Simulation summary

With r2SCAN, we obtain for Ca4H12Rh3 [Im-3m] a 300 K resistivity of 8-nm-wide square nanowires calculated with the r²SCAN functional of 9.4 μΩ-cm. With r2SCAN, we obtain for bismuth sesquioxide (Bi2O3) [C2/m] a crystal density of 9.38 g cm⁻³. Measurements on Bi2O3 (α (bismite), P21/c) find a density of 9.371 g/cm³ (298 K, X-ray density). With r2SCAN, we obtain for CaSe2Zr [R-3m] a spectral width of the hyperbolic region of 0.75 eV, a C* value in CIELAB colour space of 26, a L* colour parameter of 71, a redness (a*) of 0.00, a b* of 26 and a lowest principal plasma energy of 2.51 eV. With r2SCAN, we obtain for YInSe2 [R-3m] (gap: HSE06, wavelength: 589, thickness: 500) a calculated Kane parameter E_p for the transition across the lowest direct bandgap of 0.98 eV. Calculations on AgPSb6Te2 [R-3m] with r2SCAN yield an average C_abs/V of a small sphere in water (λ = 700–1350 nm) of 1.3 μm² per μm³ and an average C_abs/V of a small sphere in water (λ = 400–700 nm) of 5.1 μm² per μm³. Calculations on ordered Mg0.5Zn0.5Te [Pmn21] with HSE06 yield a calculated E_g^dir of 2.71 eV. Calculations on AlCaPd [Pbcm] with r2SCAN yield a magnetization M of 0.00 μB/atom. With r2SCAN, we obtain for KNi2Se3 [R-3m] a high-frequency dielectric constant of 12.92, a lowest optical phonon frequency of 59 cm-1, a maximum zone-center phonon frequency with LO-TO splitting of 296 cm-1, a refractive index for light polarised along the slowest principal axis of 4.10 and a mean Born effective charge Z* of nickel of 0.30 e. Calculations on Al2O7Sb2Sr [R32] with HSE06 yield a calculated energy gap of 4.38 eV. Calculations on PtCuBe3Zn [R3m] with r2SCAN yield a magnetization M of 0.00 μB/atom. Calculations on Be2RaS3 [Cmcm] with r2SCAN yield a V/N of 21.0 Å³ per atom. Calculations on AlFLi2O2 [P-3m1] with r2SCAN yield a crystal density of 3.20 g cm⁻³, an energy above the lowest-energy combination of other phases of 0 meV atom⁻¹ and a cohesive energy per atom of 5.25 eV per atom. With r²SCAN, from the optical spectrum, we obtain for CaGe2PdPt [I-4m2] a Drude plasma frequency of 5.37 eV. Calculations on NbWCN [Pmm2] with r2SCAN yield a magnetization M of 0.00 μB/atom. Calculations on O4PtU [C2/m] with HSE06 yield a calculated energy gap of 1.97 eV. Calculations on GeO3Sn [P-31m] with r2SCAN yield a magnetization M of 0.00 μB/atom. With PBEsol, we obtain for CuZn [P213] a V/N of 12.6 Å³ per atom. When CuZn (Pm-3m) is measured, the volume is 12.77 Å³/atom (diffraction). With r²SCAN+rVV10, we obtain for ClNa5O2 [I4/mcm] a V/N of 16.5 Å³ per atom. Calculations on SbSr2 [I4/mmm] with PBEsol yield a crystal density of 4.56 g cm⁻³ and a DOS at E_F of 0.33 per eV per atom. With the learned potential PET-MAD, at its own relaxed structure and not DFT's, we obtain for AuPb3Sr [I4mm] a volume V after geometry optimisation with a machine-learned force field of 31.73 Å³ per atom, a MLFF-predicted E_form after MLFF relaxation of -0.346 eV per atom and a ML-potential decomposition energy (negative if stable, all structures relaxed with the same potential) of 71 meV atom⁻¹. Calculations on MgPtTe [F-43m] with r2SCAN yield a formation enthalpy of -0.73 eV per atom. With r²SCAN+rVV10, we obtain for AsBiPd [P213] a formation enthalpy of -0.25 eV per atom. With GW (G0W0 from r²SCAN), we obtain for B2Ba3O12Ti3 [P31m] (start: r²SCAN) a calculated energy gap of 4.66 eV. With r2SCAN, we obtain for CoIn8Y2 [P4/mmm] a crystal density of 7.61 g cm⁻³, an energy above the lowest-energy combination of other phases of -2 meV atom⁻¹, a cohesive energy per atom of 3.31 eV per atom and a DOS at E_F of 0.37 per eV per atom.